Calculated properties

formula  space group  system  functional  remark  result  measured
Ga7AlP2As6  R3  +2.4% biaxial strain in the (0001) plane  PET-OMat-S+D3(BJ) (machine-learned potential)  -  mean atomic volume 21.0 Å³/atom  -
LiF  Fm-3m  -  GW (G0W0 from PBE)  -  theoretical smallest valence-to-conduction band gap at the same k-point 13.85 eV  band gap = 13.7 eV (single crystal, direct)
Ta3WC4  C2/m  C2/m order with 46% unlike pairs  DFT (PBEsol)  -  average DOS within approximately ±0.4 eV of the Fermi level 0.290 states/eV per atom  -
Sb2OSe2  P4/nmm  -  HSE06 hybrid DFT  doubtful: the gap is so narrow that the bands may be crossed or inverted  theoretical E_gap 0.12 eV  -
HfZrNb2N4  Pmmm  +1.5% biaxial strain in the (100) plane  DFT (PBEsol)  -  average DOS within approximately ±0.2 eV of the Fermi level 0.455 states/eV per atom  -
Cd3Se3O10  P2_1  -  PBE0@PBE  -  theoretical E_gap 5.67 eV  band gap = 4.39 eV (298 K, UV-vis diffuse reflectance)
SnCdO2  P4mm  -  r2SCAN+D3(BJ)  -  mean atomic volume 16.7 Å³/atom  -
VNiP  F-43m  -  DFT-LDA  -  total magnetic moment per atom 0.58 Bohr magnetons per atom  -
Co  Fm-3m  -  r2SCAN meta-GGA  -  mean atomic volume 10.9 Å³/atom  volume = 11.13 Å³/atom (diffraction)
Mo2SSe2Te  P3m1  at 4 GPa  PBE0  -  theoretical E_gap 1.34 eV  -
GaAlP2  P-4m2  +1.5% biaxial strain in the (001) plane  DFT (PBE)  -  mean atomic volume 21.2 Å³/atom  -
GeSi7  Pmm2  at 3 GPa  DFT-LDA  -  mean atomic volume 19.2 Å³/atom  -
AgIn  P-6m2  +4.5% biaxial strain in the (0001) plane  PET-OMat-S (machine-learned potential)  -  lowest Γ-point phonon frequency excluding acoustic modes (imaginary reported as negative) 74.02 cm-1  -
GeSiO4  Cc  +2% biaxial strain in the (100) plane  HSE06@PBE  -  theoretical smallest valence-to-conduction band gap at the same k-point 6.592 eV  -
ZrTiN2  P-6m2  +0.75% biaxial strain in the (0001) plane  DFT (PBEsol)  -  unit cell dimension a 3.071 Å; c 5.239 Å; density ρ 6.486 g/cm^3; mean NN distance 2.185 Å; shortest bond length from Ti to its first coordination sphere 2.166 Å; distance from titanium to the furthest atom in its first coordination sphere 2.166 Å  -
La2Al3In  Pmm2  +1% biaxial strain in the (001) plane  DFT (PBEsol)  -  distance from indium to the furthest atom in its first coordination sphere 2.757 Å; ε_⊥ (normal to the (001) plane) -0.498 %  -
W3MoS4Se4  P3m1  -3% biaxial strain in the (0001) plane, other dimensions held  PBE+D3(BJ)  -  theoretical smallest valence-to-conduction band gap at the same k-point 1.354 eV  -
W2AuAl5  P4/mmm  -  DFT-LDA  doubtful  average DOS within approximately ±0.2 eV of the Fermi level 0.219 states/eV per atom  -
Bi2Te2Se  -  2D slab, +1.6% biaxial strain in its plane  DFT-LDA  -  ionization energy 5.67 eV  -
Ni2In-type Cu2In  -  on the lattice of Ni2In  DFT (PBE)  -  mean NN distance 2.534 Å; avg. 1NN shell distance (Cu site) 2.744 Å  -
AuSn4  Ccce  on the lattice of PtSn4  DFT (PBEsol)  -  mean NN distance 2.808 Å; average nearest-neighbor distance at the 8-coordinate Au site 2.832 Å  -
B1 AlAs  -  -  SCAN  -  mean atomic volume 18.1 Å³/atom  AlAs (F-43m): volume = 22.67 Å³/atom (diffraction)
PdP2  C2/c  +1.5% biaxial strain in the (001) plane  r2SCAN meta-GGA  -  lowest Γ-point phonon frequency excluding acoustic modes (imaginary reported as negative) 125.8 cm-1  -
SbSBr  Pnma  -  PBE+D3(BJ)  -  unit cell dimension a 8.191 Å; lattice parameter b 3.935 Å; c 9.728 Å; density ρ 4.951 g/cm^3; mean NN distance 2.659 Å; shortest bond length from Sb to its first coordination sphere 2.515 Å  a = 8.26, b = 3.97, c = 9.79 Å (diffraction, on the paper's own axes), density = 4.94 g/cm³ (298 K, X-ray)
CaCuP  P6_3/mmc  +1.5% biaxial strain in the (0001) plane, other dimensions held  DFT (PBE)  -  average DOS within approximately ±0.2 eV of the Fermi level 0.059 states/eV per atom  -
LiBiTi2O6  R3  +1% biaxial strain in the (0001) plane  HSE06 hybrid DFT  -  theoretical smallest valence-to-conduction band gap at the same k-point 4.152 eV  -
GaAlAsSb  P3m1  -  PBE+D3  -  mean atomic volume 26.6 Å³/atom  -
Ti4NbN5  C2/m  +1.5% biaxial strain in the (100) plane  PET-OMAD-S (machine-learned potential)  -  strain energy per atom 5.999 meV/atom; direction-averaged in-plane stress σ_ip (positive for tension) 6.522 GPa  -
HfWTi2Si4  Pm  +3% biaxial strain in the (010) plane  r2SCAN meta-GGA  -  average DOS within approximately ±0.2 eV of the Fermi level 0.483 states/eV per atom; direction-averaged in-plane stress σ_ip (positive for tension) 7.336 GPa  -
In2Ga2SSe3  P3m1  +1% biaxial strain in the (0001) plane  PBE+D3(BJ)  -  mean atomic volume 26.4 Å³/atom  -
Hg2CdSTe2  Imm2  -  DFT (PBEsol)  without LO-TO splitting  highest phonon wavenumber at q = 0 (without LO–TO splitting) 236 cm-1  -
ScAlN2  R3m  -  HSE06 hybrid DFT  -  theoretical E_gap 4.22 eV  -